First-principles data

Task: estimate the HSE06 result for MgY2Rh2 [Immm] (at 6 GPa).
Answer: volume per atom 19.6 Å3/atom

Task: estimate the PBEsol result for ZrNbW2N2 [Amm2].
Answer: volume per atom 13.3 Å3/atom

Q: What does r2SCAN give for FeSi-type RuGe (-1% uniaxial strain along [110])?
A: The volume per atom is 14.2 Å3/atom.

Task: estimate the r2SCAN result for YAg2In4 [P4/mmm].
Answer: volume per atom 23.2 Å3/atom

Q: What does PBEsol give for In3Ga2P3As2 [Imm2] (+2% biaxial strain in the (001) plane)?
A: The volume per atom is 24.7 Å3/atom.

Q: What does vdW-DF-cx give for CdHg4SSeTe3 [Cm]?
A: The volume per atom is 30.9 Å3/atom.

Q: What does PBEsol give for MgInAlTe4 [I-4] (+2% uniaxial strain along [100])?
A: The volume per atom is 33.1 Å3/atom.

Q: What does optB86b-vdW give for Sr2Ir2GaGe [P4mm]?
A: The volume per atom is 22.9 Å3/atom.

Q: What does r2SCAN give for TiIrCdAl [F-43m]?
A: The volume per atom is 15.7 Å3/atom.

In the lab, unstrained ZnTe (P63mc) shows a volume of 27.59 Å³/atom (diffraction).
Task: estimate the PBEsol result for wurtzite ZnTe [P63mc] (-0.75% uniaxial strain along [11-20]).
Answer: volume per atom 27.9 Å3/atom

Task: estimate the PBEsol result for HfZrZnAg [P4mm].
Answer: volume per atom 18.6 Å3/atom

Q: What does r2SCAN give for CaMgScWO6 [Cm]?
A: The volume per atom is 11.6 Å3/atom.

Experiment gives unstrained LaGaO3 (Pnma) a volume of 11.78 Å³/atom (diffraction).
Q: What does r2SCAN give for orthorhombic lanthanum gallium oxide [Pnma] (-1.5% biaxial strain in the (001) plane)?
A: The volume per atom is 11.6 Å3/atom.

Q: What does PET-OMat-S (machine-learned potential) give for YScAl4 [F-43m]?
A: The volume per atom is 19.3 Å3/atom.

Q: What does TM give for Al3BP3Sb [P3m1] (at 2 GPa)?
A: The volume per atom is 19.3 Å3/atom.

Task: estimate the PBEsol result for Ba3Se2Te [P-3m1].
Answer: volume per atom 37.4 Å3/atom

Q: What does GAM give for RhCuAl2 [P4/mmm]?
A: The volume per atom is 13.5 Å3/atom.

Q: What does r2SCAN give for ordered SrZr0.5Ti0.5N2 [P4mm]?
A: The volume per atom is 15.7 Å3/atom.

Task: estimate the SevenNet-l3i5 (machine-learned potential) result for Ba2PtZnN [P4/mmm].
Answer: volume per atom 25.6 Å3/atom

As measured, SeOF2 (Pca21) at ambient pressure has a volume of 16.44 Å³/atom (diffraction).
Q: What does LDA give for selenium oxydifluoride [P1] (at 1 GPa)?
A: The volume per atom is 13.3 Å3/atom.

Task: estimate the r2SCAN result for Al6N5P [P31m].
Answer: volume per atom 11.7 Å3/atom

Q: What does r2SCAN+D3(BJ)-ATM give for NaBaSeF [P4/nmm]?
A: The volume per atom is 23.9 Å3/atom.

Q: What does rSCAN give for LiNbPtCd [F-43m]?
A: The volume per atom is 16.0 Å3/atom.

Q: What does r2SCAN give for ordered Ga0.6Al0.4P0.6Sb0.4 [Imm2] (-1% biaxial strain in the (001) plane)?
A: The volume per atom is 23.2 Å3/atom.

As measured, unstrained MgSiO3 (R-3) has a volume of 8.75 Å³/atom (diffraction).
Q: What does rigid-ion Morse (force field) give for ilmenite-type magnesium metasilicate (-0.75% uniaxial strain along [1-100])?
A: The volume per atom is 9.2 Å3/atom.

Task: estimate the revTPSS result for Ti4MoCu3 [P4mm].
Answer: volume per atom 14.3 Å3/atom

Task: estimate the PBEsol+U result for BeCu2SiSe4 [I-42m].
Answer: volume per atom 19.4 Å3/atom

Q: What does MACE-MPA-0+D3(BJ) (machine-learned potential) give for ZnGa2SeSTe2 [P1]?
A: The volume per atom is 26.2 Å3/atom.

Q: What does r2SCAN give for InAl5 [P4/mmm]?
A: The volume per atom is 17.6 Å3/atom.

Task: estimate the MACE-MPA-0 (machine-learned potential) result for CdBe3S3Se [Pmm2] (-3% uniaxial strain along [100]).
Answer: volume per atom 17.5 Å3/atom

In the lab, MnPt (P4/mmm) shows a volume of 14.66 Å³/atom (diffraction).
Task: estimate the HSEsol result for platinum manganese [Pmma] (remark: not the ground state; doubtful).
Answer: volume per atom 14.9 Å3/atom

As measured, PdCd (P4/mmm) has a volume of 16.64 Å³/atom (diffraction).
Q: What does AM05 give for L10 PdCd?
A: The volume per atom is 16.6 Å3/atom.